First-principles data

DFT-PBEsol run on Al4LuNb (No. 216) (remark: without LO-TO splitting) finished: top zone-centre optical mode = 499 cm⁻¹
DFT-HSE06 run on AuCaP (No. 194) (remark: without LO-TO splitting) finished: top zone-centre optical mode = 235 cm⁻¹
DFT-PBEsol run on Ca2MgRu2 (Immm) (remark: without LO-TO splitting) finished: top zone-centre optical mode = 332 cm⁻¹
PET-OMat-S (machine-learned potential) run on AlVO4 (P2/c) (remark: without LO-TO splitting) finished: top zone-centre optical mode = 812 cm⁻¹
DFT-r2SCAN run on TiAu4 (I4/m), -0.75% uniaxial strain along [100] (remark: without LO-TO splitting) finished: top zone-centre optical mode = 202 cm⁻¹
DFT-r2SCAN run on CsLi2RbTe2 (No. 99) (remark: without LO-TO splitting) finished: top zone-centre optical mode = 312 cm⁻¹
DFT-r2SCAN run on MgSn5 (P-62m), +2.25% uniaxial strain along [0001], other dimensions held (remark: without LO-TO splitting) finished: top zone-centre optical mode = 138 cm⁻¹
DFT-PBEsol run on monoclinic BaCO3, P = 8 GPa (remark: without LO-TO splitting) finished: top zone-centre optical mode = 1466 cm⁻¹; vs experiment: BaCO3 (Pnma) at ambient pressure: highest zone-centre phonon 1520 cm⁻¹ (unpolarised Raman)
DFT-PBEsol run on Al7As2Sb5 (No. 160), +2% axial strain along [11-20] at fixed cross-section (remark: without LO-TO splitting) finished: top zone-centre optical mode = 353 cm⁻¹
DFT-r2SCAN run on Al2BGa3P6 (No. 156) (remark: without LO-TO splitting) finished: top zone-centre optical mode = 725 cm⁻¹
PET-OMat-S+D3(BJ) (machine-learned potential) run on zinc-blende GaAs (F-43m), +2.4% uniaxial strain along [111] (remark: without LO-TO splitting) finished: top zone-centre optical mode = 261 cm⁻¹; vs experiment: unstrained GaAs (F-43m): highest zone-centre phonon 269.1 cm⁻¹ (polycrystal, 295 K, micro-Raman)
DFT-r2SCAN run on NaAg2BiBr3Cl3 (P1) (remark: without LO-TO splitting) finished: top zone-centre optical mode = 229 cm⁻¹